| Formula | Space group | Theory | V/N [Å3/atom] | expt. |
|---|---|---|---|---|
| MnAlGe | Imm2 | r²SCAN | 14 | MnAlGe (P4/nmm): volume 15.15 Å³/atom (diffraction) |